DFT results

Task: estimate the r2SCAN result for cubic LiSe2Zr (Fd-3m).
Answer: bulk modulus 59 GPa

Q: What does r2SCAN+rVV10 give for RaZrSe3 (P63cm)?
A: The bulk modulus is 38 GPa.

Task: estimate the r2SCAN+rVV10 result for hexagonal As2S3 (P63cm).
Answer: bulk modulus 15 GPa
Measurements on As2S3 (monoclinic alpha (orpiment), P21/c) find a bulk modulus of 13.3 GPa (300 K, high-pressure powder XRD).

Task: estimate the r2SCAN result for tetragonal Pd2PtTa (I4/mmm).
Answer: bulk modulus 248 GPa

Task: estimate the r2SCAN+rVV10 result for monoclinic Bi2La (C2/m).
Answer: bulk modulus 54 GPa

Task: estimate the r2SCAN+rVV10 result for monoclinic HNaTe (P21/m).
Answer: bulk modulus 17 GPa

Task: estimate the r2SCAN result for orthorhombic Ca2Si.
Answer: bulk modulus 39 GPa

Task: estimate the PBEsol result for Y2Rh3Cu (R-3m).
Answer: bulk modulus 155 GPa